Benchmark for pyrochlore Yb2Mn2O7

### Net moment
| source | value | notes |
|---|---|---|
| r2SCAN+U | 0.727 μB/atom | calculated |
| expt. | 0.7909 μB | saturation moment per atom, powder, 5 K, magnetization versus field |
| expt. | 0.8364 μB | saturation moment per atom, powder, SQUID saturation magnetisation at 5 K |